Calculated properties

rev-vdW-DF2 gives Nb2CAs MAX phase (P63/mmc) a bulk modulus of 212 GPa. Measurements on Nb2CAs (P63/mmc) find a bulk modulus of 224 GPa (295 K, synchrotron X-ray diffraction in a diamond anvil cell to 41 GPa).

rev-vdW-DF2, Reuss's bound, as under hydrostatic pressure predicts that InVO4 (Cmcm) has a bulk modulus of 73 GPa. In experiments on InVO4 (Cmcm), the bulk modulus is 69 GPa (powder, synchrotron X-ray diffraction in a diamond-anvil cell).

AM05 predicts that rutile SnO2 (P42/mnm) has a bulk modulus of 187 GPa. As measured, it has a bulk modulus of 205 GPa.

HSEsol, Reuss's bound, as under hydrostatic pressure gives antiferroelectric KCN a bulk modulus of 17 GPa. Experimentally, KCN (NaCl type, Fm-3m) has a bulk modulus of 14.3 GPa.